compound & space group & system & experimental value & theory & remark & result \\
\hline
MgPbSSe & P$\bar{6}$m2 & - & - & DFT-LDA & doubtful & static dielectric constant ε$_0$ 34.4 \\
Au$_2$HgSiTe$_4$ & I$\bar{4}$2m & - & - & GGA-PBEsol & - & E$_{form}$ -0.02 eV atom⁻¹ \\
In$_2$PdClBr$_3$ & Amm2 & - & - & GW (G0W0 from r2SCAN) & - & theoretical smallest direct gap 2.675 eV \\
Sn$_2$PtS$_3$Se$_3$ & Cm & - & - & DFT-LDA & doubtful: it relaxed to a cell whose proportions differ from the given one's by over 8% & E$_{form}$ -0.51 eV atom⁻¹ \\
Ca4SnTe5 & I4/mmm & - & - & r2SCAN+SOC & - & theoretical smallest direct gap 0.731 eV \\
KBaSb & F-43m & - & - & GGA-PBEsol & - & Poisson's ratio ν$_H$ in the Hill approximation 0.297; polycrystalline longitudinal elastic wave velocity v$_l$ 3.040 km s⁻¹; v$_t$ (polycrystal) 1.634 km s⁻¹; θ$_D$ from the mean sound velocity 152.8 K \\
Pb4SSeTe2 & R-3m & - & - & DFT-LDA & - & VRH shear modulus G 32.82 GPa; E$_{Hill}$ 82.11 GPa; C$_{11}$ 97.11 GPa; C$_{12}$ 27.18 GPa; C$_{13}$ 41.72 GPa \\
TaW$_3$ & Immm & - & - & SevenNet-0 (machine-learned potential) & - & compression modulus 302 GPa \\
BeMgCd$_2$Te$_4$ & Cm & - & - & GGA-PBEsol & - & average ε$_∞$ 7.668; direction-averaged n(0) 2.769 \\
NbGe$_2$ & Fddd & - & NbGe2 (P6222): formation enthalpy -20.8 kcal/mol (298 K) & GGA-PBEsol & - & E$_{form}$ -0.41 eV atom⁻¹ \\
CsBrF$_2$ & R$\bar{3}$m & - & - & HSE & - & E$_{form}$ -1.84 eV atom⁻¹ \\
BaPb2SrO4 & Cmmm & - & - & MACE-MPA-0 (machine-learned potential) & - & compression modulus 80 GPa \\
rock-salt TiC & Fm$\bar{3}$m & [111] axis strained uniaxially by +1% & - & PBEsol+DMFT & - & largest lasting magnetic moment of any d shell in the paramagnetic regime 0.000 Bohr magnetons; largest instantaneous d-shell moment m$_{inst}$ 1.484 Bohr magnetons; QP mass enhancement 1.038 \\
Sr$_2$Fe$_2$OS$_2$Cl$_2$ & I4/mmm & [001] axis strained uniaxially by +2% & - & HSE & doubtful & theoretical bandgap 1.93 eV \\
MgTiF$_6$ & C2/m & - & - & DFT-LDA & - & E$_{form}$ -3.72 eV atom⁻¹ \\
Mg$_3$ZrRh$_4$ & R$\bar{3}$m & - & - & GGA-PBEsol & - & lowest optical phonon frequency at Γ (imaginary shown as negative) 111.8 1/cm; 300 K lattice-scattering resistivity in the basal plane 6.931 μΩ cm; phonon-limited electrical resistivity ρ$_c$ at 300 K 8.029 μΩ cm; electron-phonon mass enhancement parameter λ 0.150; electronic mean free path at T = 300 K 17.37 nm \\
Y$_3$PdAl$_3$Ge$_2$ & P$\bar{6}$2m & - & - & GGA-PBEsol & - & resistivity ρ at 300 K 51.0 μΩ cm \\
VAu$_5$ & P4/mmm & - & - & TM & not the ground state; doubtful & V/N 16.4 Å³/atom \\
Ca$_2$AlNO$_2$ & Cmc2$_1$ & - & - & GGA-PBEsol & - & V/N 14.5 Å³/atom \\
Pb$_6$HgSTe$_6$ & R3m & - & - & HISS+SOC & doubtful: this method may have relaxed the cell to another structure than the given one & theoretical smallest direct gap 0.801 eV \\
CrCo$_5$ & P4/mmm & - & - & MEAM (force field) & - & V/N 11.2 Å³/atom \\
VS$_2$ & R$\bar{3}$m & - & VS2 (P-3m1): highest zone-centre phonon 390 cm⁻¹ (powder, 5 K, far-infrared absorption in a CsI pellet) & rVV10 & without LO-TO splitting & highest phonon wavenumber at q = 0 (without LO–TO splitting) 403 1/cm \\
Zn$_6$Se$_5$O & P31m & - & - & r²SCAN & - & E$_{form}$ -0.92 eV atom⁻¹ \\
Li$_2$TlGaTe$_4$ & I$\bar{4}$ & [001] axis strained uniaxially by -1% & - & PBEsol+D3 & - & V/N 30.4 Å³/atom \\
ZrTiSnS6 & P3m1 & - & - & HSE06+D3(BJ) & - & C$_{33}$ 51.75 GPa; C$_{44}$ 15.93 GPa; Poisson's ratio ν$_H$ in the Hill approximation 0.218 \\
HfTi2Te6 & P-31m & -1% biaxial strain in the (0001) plane & - & rVV10 & - & theoretical bandgap 0.00 eV \\
BeMg3Te2S2 & Cm & - & - & HSE & - & theoretical bandgap 2.52 eV \\
Cd$_2$Mg$_3$S$_2$Te$_3$ & R3m & under biaxial strain of -1% in the (0001) plane & - & r²SCAN & - & E$_{strained}$ − E$_{unstrained}$ 1.479 meV/atom; average of the two in-plane principal stresses (tension taken as positive) -0.800 GPa \\
K$_2$ZnGeCl$_6$ & R3 & - & - & r²SCAN & - & lowest optical phonon frequency at Γ (imaginary shown as negative) 32.45 1/cm \\
AsS$_2$ & C2/m & with the lattice vectors of SbS$_2$ & - & PET-OMat-S+D3(BJ) (machine-learned potential) & without LO-TO splitting & highest phonon wavenumber at q = 0 (without LO–TO splitting) 477 1/cm \\
galena (PbS) & Fm$\bar{3}$m & [110] axis strained uniaxially by +0.5% & unstrained PbS (Fm-3m): density 7.5 g/cm³ (300 K) & HSE & - & crystallographic density D$_x$ 7.460 g/cc; ⟨d$_{NN}$⟩ 2.983 Å; distance from sulfur to the closest atom in its first coordination shell 2.983 Å; d$_{max}$ from S to its first coordination shell 2.988 Å; average Poisson strain -0.151 % \\
Au$_4$SiP & R$\bar{3}$m & - & - & GGA-PBEsol & - & compression modulus 131 GPa \\